Calculated properties

With r2SCAN+rVV10, we obtain for the La2 Pa1(001) surface (I4/mmm) a vacuum work function of 3.44 eV. With r2SCAN, we obtain for Zr3Ge (P42/n) a calculated band-gap energy of 0.00 eV. In experiments on it, the band gap is 0 eV (tP32 (Ti3P), a metal, no gap). Calculations on Al5 Nb1 Si1 Ti1 (P4/mmm) with r2SCAN yield a heat of formation of -0.44 eV per atom. With r2SCAN+rVV10, we obtain for potassium dititanate (K2Ti2O5) (C2/m) a ρ_calc of 3.05 g/cm³, a formation energy ΔE_cp relative to the most competing phases of 12 meV/atom and an atomisation energy per atom of 5.83 eV per atom. With r2SCAN, we obtain for the Ge5 Ti6(100) surface (Ibam) a vacuum work function of 4.45 eV. Calculations on the O3 S2 Si2(10-1) surface (C2/c) with r2SCAN yield an E_surf of 1.01 J/m^2. Calculations on the Hf1 Ti2(10-11) surface (P6/mmm) (slab: large) with r2SCAN yield a ΔE_Cl* (r2SCAN) of -3.05 eV, an E_ads of OH (r2SCAN) of -2.79 eV and an E_ads(Cl) − E_ads(OH) (r²SCAN) of -0.26 eV. Calculations on copper metasilicate (CuSiO3) (P4/m) with r2SCAN+U+rVV10 yield a heat of formation of -2.11 eV per atom. With RPBE, we obtain for the monoclinic cobalt monogermanide(510) surface (ISPIN = 1) a vacuum work function of 4.55 eV. With r2SCAN, we obtain for beta-tungsten monoboride (Cmcm) a cell volume per atom of 10.3 Å3/atom. As measured, WB (I41/amd) has a volume of 10.27 Å³/atom (diffraction). With r2SCAN+rVV10, we obtain for Br1 Cd2 P1 Se2 Zn2 (P1) a ρ_calc of 5.09 g/cm³, a formation energy ΔE_cp relative to the most competing phases of 34 meV/atom and an atomisation energy per atom of 2.68 eV per atom. Calculations on Cs2PbHf2O6 (R3) with r2SCAN yield a ρ_calc of 7.17 g/cm³, a formation energy ΔE_cp relative to the most competing phases of 35 meV/atom and an atomisation energy per atom of 5.79 eV per atom. With PBEsol, we obtain for L12 MgPt3 a ρ_calc of 16.93 g/cm³ and an electronic density of states at the Fermi level N(E_F) of 0.92 per eV per atom. Calculations on the K2 S5 Sc4(0001) surface (P-3m1) with r2SCAN+rVV10 yield an E_surf of 0.33 J/m^2. Calculations on rutile-type zirconia with r2SCAN yield a ρ_calc of 5.30 g/cm³ and an atomisation energy per atom of 7.47 eV per atom. Experiment gives ZrO2 (monoclinic, P21/c) a density of 5.7 g/cm³ (given as specific gravity). Experiment gives ZrO2 (phase not stated) a cohesive energy of 7.7 eV per atom (heat of atomization, solid oxide). With r2SCAN, we obtain for Lu3 Pd4 Y4 (I4/mmm) a modulus of elasticity in shear of 33 GPa and an elastic modulus (E) of 86 GPa.